Simulation summary

[PBE0@PBE] indium(I) iodide(010) in Cmcm, film thickness 12.5 Å: calculated energy band gap = 2.43 eV
[r2SCAN+D3(BJ)-ATM] ordered Sc0.5Al0.25In0.25N in Cm: calculated energy band gap = 1.72 eV
[HSE06@PBE] BaSiN2 in Cmce: calculated energy band gap = 4.17 eV [experimental value: band gap = 4.1 eV (powder, diffuse reflectance)]
[r2SCAN+D3(BJ)] BiSbSe2Te in R3m, two-dimensional structure, 3L: calculated energy band gap = 0.69 eV [experimental value: bulk BiSbSe2Te (phase not stated): band gap = 0.3 eV (single crystal, approximate, bulk gap of topological insulator)]
[HSE] CuIn2PS2(100) in I-4m2, film thickness 8.0 Å: calculated energy band gap = 0.84 eV
[rVV10] scandium monosulfide, (110)-cut slab, thickness ≈ 9 Å: calculated energy band gap = 0.00 eV
[PBE+D3] magnesium telluride(110) in F-43m, film thickness 20.7 Å: calculated energy band gap = 2.09 eV [experimental value: bulk MgTe (F-43m): band gap = 3.6 eV]
[LAK] thallium monoselenide(101) in I4/mcm, film thickness 10.3 Å: calculated energy band gap = 0.92 eV [experimental value: bulk TlSe (I4/mcm): band gap = 0.74 eV (298 K)]
[r²SCAN] K2Pb7 in P-3m1: calculated energy band gap = 0.00 eV
[GGA-PBE] MoReS4 in C2/m: calculated energy band gap = 0.00 eV
[HSE06+D3(BJ)] In2Ga3As3N2 in C2 (remark: doubtful: the step to a band edge, which was taken from another method's bands, may not hold here): calculated energy band gap = 0.49 eV
[PW91] Fe2P-type palladium silicide: calculated energy band gap = 0.00 eV [experimental value: band gap = 0 eV (a metal, no gap)]
[SCAN] ordered YSc0.5In0.5N2(110) in P4mm, film thickness 9.5 Å: calculated energy band gap = 1.38 eV
[PBE0@PBE] ordered Ga0.5Al0.5Sb(11-20) in P3m1, film thickness 4.4 Å: calculated energy band gap = 2.69 eV
[GGA-PBEsol] MnP-type NiSi in Pnma: calculated energy band gap = 0.00 eV [experimental value: band gap = 0 eV (a metal, no gap)]
[GGA-PBEsol] InGa3As3Sb in Cm, (010) surface, 4.2 Å film: calculated energy band gap = 1.40 eV
[HSE06@PBE] aluminum monoselenide in C2/m, two-dimensional structure, 1 monolayer: calculated energy band gap = 2.33 eV
[GGA-PBEsol] PtAuSn8(100) in C222, film thickness 12.9 Å: calculated energy band gap = 0.00 eV
[HSE06@PBE] Na2S in Pnma, (001) surface, 16.6 Å film: calculated energy band gap = 2.91 eV
[HSE06@PBE] SnSiO4 in P-421m: calculated energy band gap = 3.93 eV
[GGA-PBEsol] ordered Hf0.5Ti0.5O2(010) in Pc, film thickness 10.0 Å: calculated energy band gap = 2.96 eV [experimental value: Hf0.5Ti0.5O2 (orthorhombic, Pbcn): optical gap = 3.42 eV (film, annealed, indirect allowed transition, XPS Hf:Ti 0.38:0.62, optical absorption)]
[HSE06@PBE] MgZn2O3 in P3m1: calculated energy band gap = 3.06 eV [experimental value: MgZn2O3 (alloy, P63mc): band gap = 3.99 eV (film, optical transmission)]
[revPBE] ordered Hf0.5Ti0.5Si(100) in Pmn21, film thickness 7.4 Å: calculated energy band gap = 0.00 eV
[r²SCAN] ordered Pd2Ge0.5Si0.5 in P-6: calculated energy band gap = 0.00 eV
[HSE06@PBE] orthorhombic germanium monosulfide in Pnma, two-dimensional structure, 1 monolayer: calculated energy band gap = 2.25 eV [experimental value: GeS (Pnma): band gap = 1.6 eV (nanostructure, 60 layers, absorption edge)]
[r2SCAN+rVV10] ordered Mg0.5Zn0.5O(11-20) in R3m, film thickness 6.5 Å: calculated energy band gap = 2.35 eV [experimental value: Mg0.5Zn0.5O (alloy): band gap = 4.5 eV (film, metastable solid solution)]
[r2SCAN+rVV10] HfNbCN(11-20) in R3m, film thickness 6.3 Å: calculated energy band gap = 0.00 eV
[r²SCAN] GaAl4Sb5 in Imm2, (100) surface, 6.5 Å film: calculated energy band gap = 0.29 eV [experimental value: Al0.8Ga0.2Sb (alloy, F-43m): band gap = 1.49 eV (300 K, cast ingot, p-type 8.6e17 to 2.8e18 cm-3, optical)]
[GGA-PBEsol] Au3CuSn4(100) in C2/m, film thickness 5.4 Å: calculated energy band gap = 0.00 eV
[r²SCAN] cadmium selenide, (110)-cut slab, ~8 Å thick, outermost Se replaced by Te: calculated energy band gap = 0.00 eV
[vdW-DF-C09] β-MoSi2 in P6222 (remark: doubtful: the gap is so narrow that the bands may be crossed or inverted): calculated energy band gap = 0.06 eV
[MS2] cesium hexafluorosilicate(110) in Fm-3m, film thickness 12.5 Å: calculated energy band gap = 7.06 eV